Task: estimate the WC result for HfZrN₂ (No. 12) (C2/m ordering, 50% unlike pairs).
Answer: calculated band gap 0.00 eV

Q: What does WC give for a 2D form of GeSSe (remark: doubtful)?
A: The ionization potential is 5.73 eV.

Task: estimate the PBE+D3(BJ) result for Nb2S3Se (P-6m2).
Answer: calculated band gap 0.00 eV

Task: estimate the rev-vdW-DF2 result for Ga₅BAs₆ (No. 156).
Answer: calculated band gap 0.00 eV

Q: What does mBJ give for Hf₂ZrGeO₈ (No. 8) (in the Hf₂TiGeO₈ lattice) (remark: doubtful)?
A: The hole mass (harmonic mean over directions) is 6.893 m_e.

As measured, unstrained HfO2 (monoclinic, P21/c) has a smallest direct gap of 5.61 eV (powder, 300 K, diffuse reflectance).
Q: What does PBE0@PBE give for HfO2 (P42/nmc) (-1% uniaxial strain along [001])?
A: The calculated smallest direct gap is 7.234 eV.

Task: estimate the DFT (PBEsol) result for MnRhNiGe (No. 216).
Answer: formation energy -0.28 eV per atom

Q: What does r2SCAN meta-GGA give for antiperovskite lithium oxychloride ((111)-plane biaxial strain: +0.75%)?
A: The volume is 11.8 Å³ per atom.

In the lab, InAs (F-43m) shows a shear modulus of 31.4 GPa (zincblende, isotropic polycrystal average) and a Young's modulus of 74 GPa.
Q: What does GFN1-xTB (tight binding) give for zincblende indium(III) arsenide?
A: The shear modulus (Hill average) is 13.87 GPa, the Young's modulus (Hill average) is 38.20 GPa and the energy relative to the wurtzite structure is 3.09 meV/atom.

Task: estimate the DFT (PBEsol) result for Ta5NbC6 (C2/m).
Answer: density of states within about 0.4 eV of the Fermi level 0.313 states/eV per atom

Q: What does DFT (PBEsol) give for CaCu5-type LaCo₅ ((112̄0)-plane biaxial strain: -1.2%)?
A: The strain normal to the (11-20) plane is 1.698 %.

Task: estimate the PBE+D2 result for Na2CaNI (P4/mmm) (+1.5% uniaxial strain along [100]).
Answer: calculated band gap 0.00 eV

Q: What does AM05 give for strontium hafnate (No. 160)?
A: The volume is 13.8 Å³ per atom.

Q: What does PBE+D3(BJ) give for LiO₈ (No. 12) ((001)-plane biaxial strain: +1%)?
A: The longest distance from O to its first shell of neighbours is 1.259 Å and the strain normal to the (001) plane is -0.437 %.

Task: estimate the DFT (PBEsol) result for Ni₂SiAs (No. 31) (in the Ni₂GaAs lattice) (remark: doubtful).
Answer: density of states at the Fermi level 0.467 states/eV per atom

Task: estimate the r2SCAN meta-GGA result for Pt₃PdGe₂Si₂ (No. 6) (at 2 gigapascals).
Answer: density of states within about 0.2 eV of the Fermi level 0.241 states/eV per atom

Task: estimate the B3LYP result for Sc2GaAlS6 (R3) (+2% uniaxial strain along [0001]).
Answer: calculated band gap 2.94 eV

Q: What does WC give for ZrGe₂N₄ (No. 160) (+1.5% [0001] uniaxial strain)?
A: The hole mass (harmonic mean over directions) is 0.908 m_e.

Q: What does DFT-LDA give for Sc₂Ge₂Te₅ (No. 164)?
A: The hole mass (harmonic mean over directions) is 0.811 m_e, the shear modulus (Hill average) is 24.97 GPa, the Young's modulus (Hill average) is 62.18 GPa, the elastic constant C11 is 88.87 GPa and the elastic constant C12 is 22.08 GPa.

Task: estimate the DFT (PBEsol) result for SnGe₆Si (No. 156) (-1.5% [0001] uniaxial strain).
Answer: lattice constant a 4.071 Å, lattice constant c 13.14 Å, density 5.130 g/cm³, mean distance to the nearest neighbour 2.455 Å, shortest distance from Ge to its first shell of neighbours 2.418 Å and longest distance from Ge to its first shell of neighbours 2.556 Å

Task: estimate the GW (G0W0 from PBE) result for CsKBr₂ (No. 164) ((0001)-plane biaxial strain: -0.75%).
Answer: calculated band gap 6.63 eV

Q: What does MACE-MPA-0 (machine-learned potential) give for copper monoselenide (No. 225)?
A: The energy relative to the P63/mmc structure is 70.71 meV/atom.

Task: estimate the PET-OMat-S (machine-learned potential) result for InAlO₃ (No. 194) (at 6 gigapascals).
Answer: volume 10.9 Å³ per atom

Task: estimate the DFT (PBEsol) result for BaCaNb₂O₆ (No. 123).
Answer: density of states within about 0.2 eV of the Fermi level 0.246 states/eV per atom